Computed values

According to DFT (r2SCAN), Lu₂Tc₂O₇ pyrochlore has a maximum local magnetic moment of 1.69 Bohr magnetons, a J_s of 0.00 T and a ferromagnetic stabilization energy relative to the lowest competing magnetic order of -42 meV per magnetic atom.

According to DFT (r2SCAN), Y₂Tl (P6₃/mmc) has a maximum local magnetic moment of 0.39 Bohr magnetons, a J_s of 0.13 T, a magnitude of the spin polarization at the Fermi level of 80 % and a ferromagnetic stabilization energy relative to the lowest competing magnetic order of 22 meV per magnetic atom.

Experiment gives FeCl2 (hexagonal, R-3m) an ordered moment of 4.4 μB (for Fe, neutron diffraction). Experiment gives FeCl2 (phase not stated) a saturation magnetisation of 0.758 T (single crystal, along c, 1.3 K, field-induced saturation of a metamagnet). According to r²SCAN+rVV10, FeCl2 (P31m) has a maximum local magnetic moment of 3.52 Bohr magnetons, a J_s of 0.00 T and a ferromagnetic stabilization energy relative to the lowest competing magnetic order of -3.9 meV per magnetic atom.

According to DFT (r2SCAN), LiFeS₂ (Cm) has a maximum local magnetic moment of 3.45 Bohr magnetons, a J_s of 0.00 T and a ferromagnetic stabilization energy relative to the lowest competing magnetic order of -415 meV per magnetic atom.

At the DFT (r2SCAN) level, Ba₂Ca₅Ir₃N₈ (P4mm) shows a maximum local magnetic moment of 0.33 Bohr magnetons, a J_s of 0.06 T, a magnitude of the spin polarization at the Fermi level of 21 % and a ferromagnetic stabilization energy relative to the lowest competing magnetic order of 73 meV per magnetic atom.

According to DFT-PBE, potassium hexachlorotungstate(IV) (Fm3̄m) has a maximum local magnetic moment of 1.16 Bohr magnetons, a J_s of 0.09 T, a magnitude of the spin polarization at the Fermi level of 100 % and a ferromagnetic stabilization energy relative to the lowest competing magnetic order of 33 meV per magnetic atom.

At the r²SCAN+U level, orthorhombic perovskite CaCoO₃ (Pnma) shows a maximum local magnetic moment of 2.29 Bohr magnetons, a J_s of 0.00 T, a magnitude of the spin polarization at the Fermi level of 0.0 % and a ferromagnetic stabilization energy relative to the lowest competing magnetic order of -13 meV per magnetic atom.

At the DFT (r2SCAN) level, SrCuO2 (Cmcm) shows a maximum local magnetic moment of 0.50 Bohr magnetons, a J_s of 0.00 T and a ferromagnetic stabilization energy relative to the lowest competing magnetic order of -87 meV per magnetic atom.

According to r²SCAN+U, Co2O(PO4) (C2/c) has a maximum local magnetic moment of 2.93 Bohr magnetons, a J_s of 0.00 T and a ferromagnetic stabilization energy relative to the lowest competing magnetic order of -112 meV per magnetic atom.

According to DFT (r2SCAN), CsCuF₃ (I4/mcm) has a maximum local magnetic moment of 0.71 Bohr magnetons and a J_s of 0.00 T.

In experiments on CsFeO2 (Pbca), the ordered moment is 3.9 μB (for Fe, neutron powder diffraction). According to r²SCAN+U, CsFeO₂ (P2₁2₁2₁) has a maximum local magnetic moment of 3.67 Bohr magnetons, a J_s of 0.00 T and a ferromagnetic stabilization energy relative to the lowest competing magnetic order of -349 meV per magnetic atom.

At the DFT (r2SCAN) level, CePtSi (I4₁md) (remark: the magnetic order is undecided) shows a maximum local magnetic moment of 0.86 Bohr magnetons, a J_s of 0.00 T, a magnitude of the spin polarization at the Fermi level of 0.0 % and a ferromagnetic stabilization energy relative to the lowest competing magnetic order of 0.0 meV per magnetic atom.

According to r²SCAN+rVV10, KMnHS (Cc) has a maximum local magnetic moment of 3.38 Bohr magnetons, a J_s of 0.00 T and a ferromagnetic stabilization energy relative to the lowest competing magnetic order of -164 meV per magnetic atom.

According to DFT (r2SCAN), CoZnGe₂ (P4₂/mnm) has a maximum local magnetic moment of 0.92 Bohr magnetons, a J_s of 0.18 T, a magnitude of the spin polarization at the Fermi level of 32 % and a ferromagnetic stabilization energy relative to the lowest competing magnetic order of 37 meV per magnetic atom.

According to r²SCAN+U, CuCrF₆ (R3̄) has a maximum local magnetic moment of 2.18 Bohr magnetons, a J_s of 0.13 T and a ferromagnetic stabilization energy relative to the lowest competing magnetic order of -181 meV per magnetic atom.

At the DFT (r2SCAN) level, Mn₂CrN₄ (Fd3̄m) shows a maximum local magnetic moment of 2.84 Bohr magnetons, a J_s of 1.36 T, a magnitude of the spin polarization at the Fermi level of 85 % and a ferromagnetic stabilization energy relative to the lowest competing magnetic order of 37 meV per magnetic atom.